compound	symmetry	case	functional	remark	result	expt.
CuPt-ordered InGaAs2	R3m	+2.4% biaxial strain in the (0001) plane	PBEsol	-	ε⊥ (normal to the (0001) plane) -1.353 %	-
zinc-blende ZnSe	F-43m	-	r²SCANh	-	calculated energy band gap 2.58 eV	band gap = 2.8 eV (0 K)
TaSiC2	P63mc, No. 186	-	PET-OMAD-S (machine-learned potential)	without LO-TO splitting	maximum zone-center phonon frequency (no LO-TO splitting) 751 cm-1	-
ordered PbS0.5Se0.5	Pmm2, No. 25	-	SevenNet-0 (machine-learned potential)	-	V/N 28.7 Å³ per atom	-
Cu3PAs	Pmm2, No. 25	-	PBEsol	-	heat of formation 0.07 eV per atom	-
Re4S3Te5	P3m1	-	rVV10	-	bulk modulus K 39 GPa	-
Y2Zn17	R-3m, No. 166	uniaxial strain ε = +2.4% along [0001]	SCAN	-	average DOS within approximately ±0.4 eV of the Fermi level 0.217 states/eV per atom	-
Ba2SrHf3O9	P4/mmm	-	PW91	-	softest optical mode frequency at q = 0 (negative if unstable) 46.70 cm-1	-
Cd5S4Se	Imm2	-1.2% uniaxial strain along [001]	PBEsol	-	cell parameter a 4.182 angstrom; b-axis length 20.92 angstrom; unit cell dimension c 5.808 angstrom; D_calc 5.029 g/cc; average nearest-neighbour interatomic distance 2.533 angstrom; min. Se–1NN distance 2.616 angstrom	-
Ta4Co7Ni	C2/m, No. 12	-	EAM (force field)	-	bulk modulus K 190 GPa	-
PbGeSi14	P-42m, No. 111	-	HSE06	-	calculated energy band gap 0.54 eV	-
LaSbN2Cl2	Pmm2, No. 25	-	PBE+D4	doubtful: the average over energy may be far from the value at the Fermi level itself, and can even change the other way	average DOS within approximately ±0.2 eV of the Fermi level 0.295 states/eV per atom	-
white tin (Sn)	-	uniaxial strain ε = -0.8% along [110]	PET-OMAD-S (machine-learned potential)	without LO-TO splitting	maximum zone-center phonon frequency (no LO-TO splitting) 132 cm-1	Sn (β-Sn, I41/amd): highest zone-centre phonon = 126.6 cm⁻¹ (Γ5 mode, zero-pressure value of fit to pressure data, Raman spectroscopy)
Ca2ScTaO6	Amm2, No. 38	-	MACE-MPA-0 (machine-learned potential)	-	V/N 13.5 Å³ per atom	-
VFe2Si	Fm-3m, No. 225	-	SCAN	-	V/N 10.8 Å³ per atom	volume = 11.15 Å³/atom (diffraction)
RbCdF3	Pm-3m, No. 221	biaxial ε∥ = -0.75%, (110) plane	PBE	doubtful	directionally averaged hole effective mass (harmonic mean) 0.990 m₀	-